First-principles data

When tetragonal SmOs2Si2 (samarium osmium silicide) in I4/mmm, tetragonal is calculated with r²SCAN (remark: 4f levels left out), the theoretical bandgap is 0.00 eV.
Experiment gives Cs2O (R-3m) a band gap of 2.0 eV (approximate). We ran HSE06 on orthorhombic Cs2O (cesium oxide) in Pnma, orthorhombic and found that its theoretical bandgap is 1.97 eV.
We ran r²SCAN+U on rhombohedral NaNi2O6Sb in R3, rhombohedral and found that its theoretical bandgap is 1.09 eV.
In the lab, TaO2F (perovskite-type with empty A site, Pm-3m) shows a band gap of 4.1 eV (powder, diffuse reflectance). When TaO2F in P21/c is calculated with HSE06, the theoretical bandgap is 4.84 eV.